According to WC, Rb2SnI6 (space group Fm-3m) has a calculated band gap of 0.00 eV.
According to HSE06, K2ReICl5 (space group I4mm) has a largest spin moment on one atom of 2.647 μB.
According to WC, SnGeO4 (space group P2, #3) has a calculated band gap of 2.17 eV.
According to PBEsol, a neutral missing Al atom (next to 4 As) in Al4PAs3 (space group Amm2, #38) (64-atom host supercell) has a mean outward shift of the defect site's first shell of neighbours of -0.267 Å and a largest shift of a host atom of 0.280 Å.
Experiment gives bulk GaP0.5As0.5 (alloy, F-43m) a band gap of 2.05 eV. At the revPBE+D3 level, the Ga2PAs(100) surface (space group Pmn2_1, #31) (film thickness 7.9 Å) shows a calculated band gap of 1.19 eV.
At the PW91 level, the CdHgZnSe3(11-20) surface (space group P3m1, #156) (film thickness 10.5 Å) (remark: doubtful: it includes the strain energy of another functional's geometry) shows a surface energy of 0.19 J/m².
At the HSE06 level, Sb substituting for W (next to 6 Se) in a sheet of W4Se7S (8.33% Sb) (remark: doubtful: the k-mesh, or the interpolation on it, may be too coarse) shows an ionization potential of 5.11 eV.
According to r2SCAN, Nb4WCN4 (space group P3m1) has a density of states within about 0.4 eV of the Fermi level of 0.204 states/eV per atom.
At the r2SCAN level, a neutral missing In atom in YScInN3 (space group P3m1, #156) (24-atom supercell, referenced to the pure elements) shows a defect formation energy of 5.76 eV.
According to PBEsol, MnFeTe2 (space group P-3m1, #164) has a bulk modulus of 78 GPa.
According to PBE+D3(BJ), the BaSrZnAs2(11-20) surface (space group P3m1, #156) (film thickness 8.7 Å) (remark: doubtful: it includes the strain energy of another functional's geometry) has a surface energy of 0.51 J/m².
According to PBEsol, the rock-salt zirconium nitride(110) surface (film thickness 6.5 Å) has a density of states within about 0.2 eV of the Fermi level of 0.487 states/eV per atom.
At the PBE+D4 level, the CsRbO2(100) surface (space group Imm2, #44) (film thickness 10.5 Å) (remark: doubtful: it includes the strain energy of another functional's geometry) shows a surface energy of 0.42 J/m².
According to PBE, a thin (110)-oriented layer of SrAg2 (with a thickness of about 8 Å) has a calculated band gap of 0.00 eV.
At the PBE level, Hf2ZrGa (space group Pmm2, #25) shows a density of states within about 0.4 eV of the Fermi level of 0.951 states/eV per atom.
According to MACE-MPA-0 (machine-learned potential), Sc2TaNbO8 (space group P2, #3) has a shear modulus (Hill average) of 65.39 GPa, a Young's modulus (Hill average) of 172.9 GPa, a Poisson's ratio (Hill average) of 0.322, a longitudinal speed of sound in a polycrystal of 6.637 km/s, a transverse speed of sound in a polycrystal of 3.398 km/s and an elastic Debye temperature of 494.8 K.
According to r2SCAN, the beta-sodium thioantimonate(001) surface (film thickness 14.2 Å) has an electron affinity of 3.94 eV.
According to PBE, the CoNiSi2(100) surface (space group Pmn2_1, #31) (film thickness 9.5 Å) has a density of states within about 0.2 eV of the Fermi level of 0.445 states/eV per atom.
At the PBE level, Cs2LiGaHF5 (space group Cm, #8) shows a volume of 18.3 Å³ per atom.
According to r2SCAN, a neutral missing N atom (next to 1 Ge and 2 Si) in Ge3Si3N8 (space group R3, #146) (28-atom host supercell) has a calculated widest gap near the Fermi level of 1.112 eV and a calculated gap between filled and empty levels of 0.893 eV.
At the r2SCAN+rVV10 level, a two-dimensional (2D) nanosheet of Janus SnSSe (space group P3m1, #156) (3 ML) (remark: doubtful) shows an ionization potential of 6.69 eV.
According to PBE+D3(BJ), a two-dimensional (2D) nanosheet of CuSnO2 (space group P4mm, #99) (3 ML) has a mean distance to the nearest neighbour of 2.024 Å, a height between the outermost atoms of 10.24 Å and a mean spacing of the layers of 4.343 Å.
At the LDA level, a thin (10-10)-oriented layer of Ti (titanium) (around 13 angstroms thick, outermost titanium swapped out for tantalum) shows a work function of 4.41 eV.
According to PBE, the WSiO4(110) surface (space group I4_1md, #109) (film thickness 8.7 Å) has an ionization potential of 4.72 eV.
According to PBEsol, a neutral missing Sb atom (site 2 of 5) in InGa4Sb5 (space group Cm, #8) (30-atom supercell, referenced to the pure elements) (remark: doubtful) has a defect formation energy of 2.62 eV.
At the HSE06 level, a neutral H interstitial in HfSiC2 (space group P63mc) (under +0.8% of biaxial strain in the (0001) plane (on the ordered crystal's own axes), 32-atom cell) (remark: doubtful) shows a net spin moment of the cell of 0.500 μB and a largest spin moment on one atom of 0.052 μB.
In experiments on GeS (Pnma), the band gap is 1.6 eV (nanostructure, 60 layers, absorption edge). According to rev-vdW-DF2, a sheet of orthorhombic GeS (space group Pnma) (1 layer) has a calculated band gap of 1.59 eV.
At the PBEsol level, a neutral missing Ni atom in NiAl4 (space group C2/m, #12) (30-atom supercell, Ni-rich conditions) shows a defect formation energy of 1.78 eV.
At the PBE level, the Zn2SSe(11-20) surface (space group R3m, #160) (film thickness 5.9 Å) shows an ionization potential of 5.86 eV.
According to PET-OMat-S+D3(BJ) (machine-learned potential), As4P3I3 (space group Cm, #8) has a lowest optical phonon at the zone centre (negative if imaginary) of 40.17 cm⁻¹.
At the PBEsol level, a neutral Li-on-S antisite defect (site 1 of 2) in beta-NaFeO2-type lithium thiogallate (32-atom host supercell) shows a net spin moment of the cell of 1 μB and a largest spin moment on one atom of 0.142 μB.
At the PBE level, F substituting for O (site 1 of 4) in Sn3GeO8 (space group Pmmm) (1 in 16) shows a calculated gap between filled and empty levels of 0.000 eV and a calculated widest gap near the Fermi level of 0.301 eV.